{"compound": "Ni2GeNb", "space_group": "Pmmn", "method": "PET-MAD-S 1.6 (machine-learned potential)", "volume [Å3/atom]": 13.3}
{"compound": "ordered ZnSe₀.₂Te₀.₈", "space_group": "R3m, No. 160", "method": "r²SCAN", "volume [Å3/atom]": 27.4}
{"compound": "B2 potassium chloride", "method": "PET-OMAD-S (machine-learned potential)", "volume [Å3/atom]": 26.1, "measured": "KCl (Fm-3m): volume = 31.08 Å³/atom (298 K, diffraction)"}
{"compound": "ScGaO₃", "space_group": "R3c, No. 161", "method": "AM05", "volume [Å3/atom]": 10.7}
{"compound": "ordered BaAg₂Hf₀.₅Zr₀.₅O₄", "space_group": "P1̄, No. 2", "method": "MACE-MPA-0 (machine-learned potential)", "volume [Å3/atom]": 18.7}
{"compound": "BaCaSn2O6", "space_group": "Fm-3m", "method": "MACE-MPA-0 (machine-learned potential)", "volume [Å3/atom]": 14.1}
{"compound": "Fe3Co2Ni", "space_group": "Cmmm", "method": "GGA-PBEsol", "volume [Å3/atom]": 11.1}
{"compound": "B₂PN", "space_group": "P4/mmm, No. 123", "method": "LDA", "volume [Å3/atom]": 7.9}
{"compound": "CoNiSi₄", "space_group": "P4/mmm, No. 123", "method": "PET-OMat-S (machine-learned potential)", "volume [Å3/atom]": 12.9}
{"compound": "BeZnO2", "space_group": "I-42d", "method": "GGA-PBE", "volume [Å3/atom]": 9.3}
{"compound": "AgCu₂Sn", "space_group": "Pmn2₁, No. 31", "method": "GGA-PBEsol", "volume [Å3/atom]": 15.4}
{"compound": "ordered Hf₀.₅Ti₀.₅O₂", "space_group": "C2/m, No. 12", "method": "GGA-PBE", "volume [Å3/atom]": 13.5}
{"compound": "barium zinc oxysulfide (BaZnOS)", "space_group": "Cmcm, No. 63", "method": "r2SCAN+D3(BJ)", "volume [Å3/atom]": 19.2, "measured": "volume = 19.47 Å³/atom (240 K, diffraction)"}
{"compound": "galena (lead sulfide)", "space_group": "Fm3̄m, No. 225", "method": "rVV10", "volume [Å3/atom]": 27.4, "measured": "volume = 25.91 Å³/atom (150 K, diffraction)"}
{"compound": "ordered Sn₀.₂Si₀.₃Ge₀.₅", "space_group": "Imm2, No. 44", "method": "GFN1-xTB (tight binding)", "volume [Å3/atom]": 24.7}
{"compound": "rock-salt NaCl", "space_group": "Fm-3m", "method": "r²SCAN", "volume [Å3/atom]": 22.1, "measured": "volume = 22.19 Å³/atom (diffraction)"}